DFT results

Q: What does MS2 give for ScNi (Pm-3m)?
A: The lattice parameter a is 3.141 Å.
In the lab, it shows a = 3.171 Å (diffraction).

Task: estimate the HSEsol result for EuPO4 (P21/c).
Answer: lattice parameter a 6.296 Å, b-axis lattice constant 6.831 Å, lattice parameter c 7.960 Å and unit-cell angle β 126.18 degrees
In experiments on EuPO4 (P21/c), b = 6.862 Å (diffraction, on the paper's own axes).